Simulation summary

* Ti2MoGa (Fm-3m, cubic): r2SCAN volume 15.6 Å³/atom
* ZrMoN (P4/nmm, tetragonal), under 16 GPa: optB88-vdW volume 12.8 Å³/atom
* Cu2MgI4 (I-42m, tetragonal): r2SCAN volume 32.7 Å³/atom
* KRbMgZn2Se4 (Cm, monoclinic): PBEsol volume 25.1 Å³/atom
* AuCu5 (P4/mmm, tetragonal): PBEsol volume 12.4 Å³/atom
* Cs2BaCaZnSe4 (Cm, monoclinic), (010) in-plane biaxial strain of +1%: PET-OMAD-S (machine-learned potential) volume 35.6 Å³/atom
* Al2P (C2/m, monoclinic): LDA volume 16.5 Å³/atom
* Ru2As3Bi (Pm): PET-OMAD-S (machine-learned potential) volume 18.4 Å³/atom
* LaCuO3 (Ama2, orthorhombic): revPBE0 volume 14.1 Å³/atom; vs expt.: LaCuO3 (P4/mmm): volume 11.59 Å³/atom (diffraction)
* epsilon-In2S3, (10-10) in-plane biaxial strain of -0.5%: r2SCAN volume 22.2 Å³/atom; vs expt.: unstrained In2S3 (R-3c): volume 21.83 Å³/atom (diffraction)
* ordered Al0.4In0.2Ga0.4As (Cm, monoclinic): PBEsol volume 23.7 Å³/atom
* Bi4TeSO12 (C222, orthorhombic): MACE-MPA-0+D3(BJ) (machine-learned potential) volume 14.1 Å³/atom
* Mg3Zn4S5Se2 (R3m): MACE-MPA-0 (machine-learned potential) volume 22.6 Å³/atom
* AlN (Fm-3m, cubic), [111] axis strained uniaxially by +0.8%: PBEsol volume 8.4 Å³/atom; vs expt.: unstrained AlN (P63mc): volume 10.43 Å³/atom (diffraction)
* MgGa2S3Se (P1, triclinic): MS-PBEl (remark: doubtful: the cell isn't fully relaxed) volume 23.9 Å³/atom
* ordered InP0.25As0.5Sb0.25 (P-42m, tetragonal): PET-OMAD-S (machine-learned potential) volume 29.0 Å³/atom